DFT results

| formula | space group | theory | remark | computed energy gap [eV] | expt. |
|---|---|---|---|---|---|
| orthorhombic K$_3$NbO$_7$W | Cmc2$_1$, orthorhombic | HSE06 hybrid DFT | - | 3.2 | - |
| rhombohedral BN | R3m, rhombohedral | HSE06 hybrid DFT | - | 5.3 | BN (h-BN, P63/mmc): band gap = 6.1 eV |
| orthorhombic LiP$_3$Si$_2$ | Imm2, orthorhombic | r2SCAN meta-GGA | - | 0.4 | - |
| rhombohedral Br$_2$Ca$_2$S | R-3m, rhombohedral | DD-RSH-CAM with spin-orbit coupling | - | 5.9 | - |
| PdSm₂BaO₅ | P4/mbm, no. 127 | r2SCAN meta-GGA | 4f levels left out | 2.6 | - |
| orthorhombic CF$_2$Li$_4$N$_2$ | Pmna, orthorhombic | HSE06 hybrid DFT | - | 5.8 | - |
| tetragonal Ac$_4$AuPd$_{11}$ | I4/mmm, tetragonal | r2SCAN meta-GGA | - | 0.0 | - |
| PbFCl-type FIPb | - | DD-r2SCANH with spin-orbit coupling | - | 2.8 | - |
| CsHg4P3 | Amm2 | HSE06 hybrid DFT | - | 0.2 | - |
| cubic FTl | P-43m, cubic | HSE06 hybrid DFT | - | 3.2 | - |
| K3P4N6F4(PF6) | R-3 | HSE06 hybrid DFT | - | 6.3 | - |
| triclinic B$_4$Li$_2$O$_7$ | P-1, triclinic | HSE06 hybrid DFT | - | 7.4 | B4Li2O7 (I41cd): optical gap = 7.3 eV (absorption edge) |
| monoclinic GeLi$_2$MgO$_4$ | C2/m, monoclinic | HSE06 hybrid DFT | - | 5.4 | GeLi2MgO4 (orthorhombic Pmn2_1, Pmn21): band gap = 5.47 eV (powder, 300 K, diffuse reflectance spectroscopy) |
| CsHgScSe3 | Pnma | HSE06 hybrid DFT | - | 2.0 | - |
| orthorhombic As$_2$Ga$_2$Si | Imm2, orthorhombic | HSE06 hybrid DFT | - | 1.6 | - |
| BeTiO3 | Pmc21 | r2SCAN meta-GGA | - | 3.3 | - |
| triclinic Be$_2$Cl$_6$CsNa | P1, triclinic | DD-r2SCANH with spin-orbit coupling | - | 9.4 | - |
| hexagonal KPSr | P6$_3$/mmc, hexagonal | r2SCAN+rVV10 | - | 1.3 | - |
| PtCuB | Fdd2 | r2SCAN meta-GGA | - | 0.0 | - |
| rhombohedral O$_3$TlV | R-3, rhombohedral | HSE06+D3 | - | 2.1 | - |
| monoclinic HNaO$_2$ | Cm, monoclinic | HSE06 hybrid DFT | - | 4.7 | - |
| tetragonal BiDyOS$_2$ | P4/nmm, tetragonal | r2SCAN meta-GGA | 4f levels left out | 1.0 | - |
| monoclinic Cl$_4$Pb | C2/c, monoclinic | HSE06 hybrid DFT | - | 2.9 | - |
| ReO2 | Pbcn | r2SCAN meta-GGA | - | 0.2 | - |
| ilmenite O$_3$SnZn | - | HSE06 hybrid DFT | - | 3.4 | band gap = 3.7 eV (powder, optical absorption) |
| orthorhombic BRe$_3$ | Cmcm, orthorhombic | r2SCAN meta-GGA | - | 0.0 | band gap = 0 eV (a metal, no gap) |
| cubic BaGe$_{12}$Pt$_4$ | Im-3, cubic | r2SCAN meta-GGA | - | 0.0 | band gap = 0 eV (filled skutterudite, a metal, no gap) |
| BiPoI | R-3m | r2SCAN+rVV10 | - | 0.8 | - |
| Cs2Br3Cl3 | R3m | an optimally tuned hybrid with spin-orbit coupling | - | 4.9 | - |
| tetragonal GaGeNaO$_4$ | I-4, tetragonal | HSE06 hybrid DFT | - | 5.2 | - |
| Th2Ag | I4/mmm | r2SCAN meta-GGA | - | 0.0 | Th2Ag (I4/mcm): band gap = 0 eV (a metal, no gap) |
| rhombohedral B$_4$F$_3$H$_3$N$_4$ | R3, rhombohedral | HSE06 hybrid DFT | - | 6.2 | - |